{"formula": "K4AgU3S8", "sg": "R-3m", "xc": "r²SCAN+rVV10", "mean atomic volume [Å³/atom]": 25.9}
{"formula": "As2BiSb", "sg": "Pm", "xc": "r²SCAN+rVV10", "mean atomic volume [Å³/atom]": 27.1}
{"formula": "LiO4Rb2V", "sg": "Cmc21", "xc": "r2SCAN", "mean atomic volume [Å³/atom]": 16.9, "experimental value": "volume 17.05 Å³/atom (diffraction)"}
{"formula": "Cs2SnF6", "sg": "P-3m1", "xc": "r2SCAN", "mean atomic volume [Å³/atom]": 19.3}